Calculated properties

## In(SeO3)Br (space group Pnma)
r²SCAN results
V/N: 18.0 Å³ per atom

## CuTiON (space group R3m)
r²SCAN results
V/N: 11.4 Å³ per atom

## NaCoPtO₄ (space group Pmmn)
r²SCAN results
V/N: 11.9 Å³ per atom

## CrMnSi₄ (space group C222)
r²SCAN results
V/N: 11.6 Å³ per atom

## Tl2Sb2O(PO4)2 (space group P1)
r²SCAN results
V/N: 18.8 Å³ per atom

## CuO (space group P3221)
r2SCAN+U results
V/N: 9.7 Å³ per atom
observed: CuO (C2/c): volume 10.11 Å³/atom (diffraction)

## CrVWO₆ (space group P4₂nm)
r2SCAN+U results
V/N: 10.5 Å³ per atom

## FeRuP₈ (space group P-1)
r²SCAN results
V/N: 15.4 Å³ per atom

## Pr₂FeAlN₄ (space group P2₁/m)
r²SCAN results
V/N: 13.5 Å³ per atom

## Nb₂MoC₂Cl₂ (space group R-3m)
r2SCAN+rVV10 results
V/N: 15.2 Å³ per atom

## LiIr₃O₈ (space group C2/m)
r²SCAN results
V/N: 10.4 Å³ per atom

## Si2(CN2)N2 (space group Aea2)
r²SCAN results
V/N: 13.2 Å³ per atom

## ScHf₄MoTc₂O (space group P4/mmm)
r²SCAN results
V/N: 16.9 Å³ per atom

## Zn₁₅Al₄O₂₀ (space group I-4)
r²SCAN results
V/N: 11.9 Å³ per atom

## Zr₂Al₄C₅ (space group R-3m)
vdW-DF-cx results
V/N: 12.0 Å³ per atom
observed: Zr2Al4C5 (R3m): volume 11.86 Å³/atom (diffraction)

## BaSrTe2 (space group R-3m)
r²SCAN results
V/N: 40.8 Å³ per atom

## Li₂VO₂F (space group P6₃/mmc)
r2SCAN+U results
V/N: 8.1 Å³ per atom

## Rb₅PdO₂Te (space group P4/mmm)
r2SCAN+rVV10 results
V/N: 32.9 Å³ per atom

## ReOs₃ (space group P6₃/mmc)
r²SCAN results
V/N: 14.2 Å³ per atom

## TiVO₃ (space group R3c)
r2SCAN+U results
V/N: 10.4 Å³ per atom

## BaCeSb2 (space group R-3m)
r2SCAN+rVV10 results
V/N: 36.7 Å³ per atom

## Na₂NiHfO₄ (space group C2/c)
r2SCAN+U results
V/N: 11.3 Å³ per atom

## MgGeAsP (space group I2₁2₁2₁)
r²SCAN results
V/N: 23.3 Å³ per atom

## LuBi₃O₆ (space group R3)
HSEsol results
V/N: 15.2 Å³ per atom

## Mg₄NiO₅ (space group P6₃/mmc)
r2SCAN+U results
V/N: 9.3 Å³ per atom

## Pr₄W₈Si₈C₃ (space group P4/mmm)
r²SCAN results
V/N: 16.9 Å³ per atom

## HgWS2 (space group P-3m1)
r2SCAN+rVV10 results
V/N: 20.1 Å³ per atom

## 1T''-VTe₂
r2SCAN+D4 results
V/N: 26.2 Å³ per atom

## Ti₇O₉N₂ (space group C2/m)
r²SCAN results
V/N: 10.6 Å³ per atom

## YMg₉ (space group Cmmm)
r²SCAN results
V/N: 23.7 Å³ per atom

## MgAl₃NOF₁₂ (space group Pmm2)
r2SCAN+rVV10 results
V/N: 11.4 Å³ per atom

## Li₃PbBi₃ZnCl₁₆ (space group P-4)
r²SCAN results
V/N: 24.3 Å³ per atom